| crystal | symmetry | case | theory | remark | result | expt. |
|---|---|---|---|---|---|---|
| tin gallium oxide (Sn2Ga2O5) | P-3m1, No. 164 | on the lattice of Ge2Ga2O5 | vdW-DF-cx | - | calculated electronic band gap 0.00 eV | - |
| As2BeSi | P-6m2, No. 187 | - | DFT-PBE | - | electronic density of states near the Fermi level (within about 0.2 eV) 0.496 states/eV per atom; average electron speed at the Fermi level 6.862 10⁵ m/s | - |
| Janus SnSSe | P3m1 | - | hybrid DFT (HSE06) | - | calculated minimum direct band gap 2.054 eV | - |
| rhombohedral Sb | R-3m | +1% uniaxial strain along [11-20] | MS2 | - | volume 29.4 Å3/atom | unstrained Sb (R-3m): volume 29.96 Å³/atom (4 K, diffraction) |
| CoGe2HfSi2 | R3m, No. 160 | -3% biaxial strain in the (11-20) plane | PET-MAD-S 1.6 (machine-learned potential) | - | strain energy Es 24.70 meV per atom; average in-plane stress (tensile positive) -8.444 GPa | - |
| B12LaPb | P4/mmm, No. 123 | -1% biaxial strain in the (001) plane | DFT-PBEsol | - | out-of-plane strain normal to (001) 0.160 % | - |
| gallium scandium oxide (Ga3ScO6) | R3, No. 146 | R3 order with 50% unlike pairs | DFT-PBEsol | - | lattice constant a 5.084 angstrom; cell length c 13.66 angstrom; crystallographic density Dx 5.702 g/cm³; avg. NN distance rNN 1.946 angstrom | - |
| perovskite F3KNi | Pm-3m, No. 221 | - | DFT-PBEsol | not the ground state | formation energy per atom -2.15 eV atom⁻¹ | - |
| molybdenum aluminum nitride (MoAlN) | P4/nmm, No. 129 | - | optB86b-vdW | - | electronic density of states near the Fermi level (within about 0.2 eV) 0.435 states/eV per atom | - |
| tantalum niobium oxide (TaNbO5) | Pm, No. 6 | -1.5% uniaxial strain along [001] | vdW-DF-cx | doubtful | orientationally averaged effective hole mass (harmonic average) 1.937 m_0 | - |
| lead molybdenum oxide (PbMoO5) | Amm2, No. 38 | on the lattice of SnMoO5 | DFT-PBEsol | doubtful | electronic density of states near the Fermi level (within about 0.2 eV) 0.066 states/eV per atom | - |
| pyrochlore Ge2O7Sc2 | - | -1.6% biaxial strain in the (111) plane | DFT-PBEsol | - | volume 9.9 Å3/atom | - |
| MgZnO2 | P3m1 | P3m1 order with 25% unlike pairs | AM05 | doubtful: it includes the strain energy of another functional's geometry | total energy minus that of the P3m1 configuration in which 38% of pairs are unlike 1.682 meV per atom | - |
| barium lead tin oxide (BaPbSn2O6) | Amm2, No. 38 | - | HSE06@PBE | - | calculated minimum direct band gap 3.414 eV | - |
| L10 FeNi | - | - | WC | - | electronic density of states near the Fermi level (within about 0.2 eV) 0.647 states/eV per atom; average electron speed at the Fermi level 4.450 10⁵ m/s; electron spin polarization in an energy window around EF -40.93 %; largest local magnetic moment (spin contribution) 2.615 μB | Fe0.5Ni0.5 (alloy, Fm-3m): ordered moment 2.6 μB (for Fe, neutron diffraction and magnetometry) |
| ordered HgSe0.5Te0.5 | R-3m, No. 166 | - | DFT (LDA) | - | electronic density of states near the Fermi level (within about 0.2 eV) 0.506 states/eV per atom; average electron speed at the Fermi level 6.649 10⁵ m/s | - |